Computed values

r2SCAN gives CaAg2 in Imma (-2% biaxial strain in the (001) plane) a volume of 23 Å³ per atom. In the lab, unstrained CaAg2 (Imma) shows a volume of 23.05 Å³/atom (diffraction).